When In3Ga2P2As3 in R3m (at 3 GPa) is calculated with PET-MAD-S 1.6 (machine-learned potential), the cell volume per atom is 24.0 Å³ per atom.
When Ga4Al4As7Sb in Pm is calculated with PET-OMAD-S (machine-learned potential), the cell volume per atom is 23.5 Å³ per atom.
We ran DFT-PBEsol on Na2Li2OSe in R3m (at 6 GPa) and found that its cell volume per atom is 14.6 Å³ per atom.
We ran GFN1-xTB (tight binding) on orthorhombic NbW$_{2}$MoS$_{8}$ in Pmm2 (+2% (010) biaxial strain) and found that its cell volume per atom is 17.6 Å³ per atom.
When rhombohedral Mn$_{2}$OSe in R$\bar{3}$m is calculated with DFT-PBEsol, the cell volume per atom is 13.7 Å³ per atom.
When cubic silver(I) oxide (-2.4% (001) biaxial strain) is calculated with DFT-PBE, the cell volume per atom is 18.5 Å³ per atom. Measurements on unstrained Ag2O (Pn-3m) find a volume of 17.98 Å³/atom (diffraction).
When SnHgSeTe in Pmm2 is calculated with DFT-PBEsol, the cell volume per atom is 27.3 Å³ per atom.
We ran DFT-PBEsol on orthorhombic BaCaTi$_{2}$O$_{6}$ in Imm2 (-2% (001) biaxial strain) and found that its cell volume per atom is 11.9 Å³ per atom.
We ran DFT-PBEsol on orthorhombic Sr$_{4}$Fe$_{4}$O$_{11}$ in Cmmm (-3% strain applied along the [001] axis) and found that its cell volume per atom is 11.4 Å³ per atom. In experiments on unstrained Sr4Fe4O11 (Cmmm), the volume is 12.17 Å³/atom (diffraction).
When hexagonal Pd$_{3}$Sn in P$\bar{6}$m2 (-1.2% (0001) biaxial strain) is calculated with DFT-PBE, the cell volume per atom is 17.7 Å³ per atom. In the lab, unstrained Pd3Sn (Pm-3m) shows a volume of 15.61 Å³/atom (diffraction).
We ran DFT-PBE on tetragonal Mn$_{6}$Ga$_{2}$CN in P4/mmm (-0.75% strain applied along the [001] axis) and found that its cell volume per atom is 10.8 Å³ per atom.
We ran DFT (r2SCAN) on orthorhombic W$_{3}$GeSi$_{5}$ in Fmm2 (P = 8 GPa) and found that its cell volume per atom is 13.3 Å³ per atom.
We ran vdW-DF on monoclinic MgVAsO$_{6}$ in Cm and found that its cell volume per atom is 13.3 Å³ per atom.
We ran SevenNet-l3i5 (machine-learned potential) on triclinic AgSnF$_{6}$ in P$\bar{1}$ and found that its cell volume per atom is 16.4 Å³ per atom. Experimentally, AgSnF6 (P-1) has a volume of 14.73 Å³/atom (diffraction).
When CoSi in Fm-3m is calculated with DFT-PBE, the cell volume per atom is 12.6 Å³ per atom.
When Ruddlesden-Popper Sr2ZrO4 in I4/mmm (+0.5% uniaxial strain along [110]) is calculated with DFT (r2SCAN), the cell volume per atom is 15.6 Å³ per atom.
We ran DFT-PBE on zinc-blende HgSe in F-43m and found that its cell volume per atom is 30.9 Å³ per atom. In experiments on HgSe (F-43m), the volume is 28.15 Å³/atom (diffraction).
When TaNbSi2 in R-3m is calculated with PET-OMat-S (machine-learned potential), the cell volume per atom is 17.2 Å³ per atom.
We ran DFT-PBE on TiMoRuCo in Pmmm and found that its cell volume per atom is 14.0 Å³ per atom.
When tetragonal LiMnVF$_{6}$ in P4$_{2}$nm (-2.25% (110) biaxial strain) is calculated with PET-OMat-S (machine-learned potential), the cell volume per atom is 11.9 Å³ per atom. As measured, unstrained LiMnVF6 (P42nm) has a volume of 11.72 Å³/atom (293 K, diffraction).
We ran DFT (r2SCAN) on tetragonal Hf$_{2}$TiC$_{3}$ in I4/mmm and found that its cell volume per atom is 11.8 Å³ per atom.
When cubic Ba$_{2}$ZrTiO$_{6}$ in Fm$\bar{3}$m (-1.5% strain applied along the [111] axis) is calculated with rigid-ion Morse (force field), the cell volume per atom is 13.6 Å³ per atom.
We ran DFT (LDA) on tetragonal SnGe$_{3}$ in P$\bar{4}$m2 and found that its cell volume per atom is 25.5 Å³ per atom.
We ran DFT-PBE on rhombohedral KSbV$_{2}$O$_{8}$ in R$\bar{3}$ and found that its cell volume per atom is 16.3 Å³ per atom.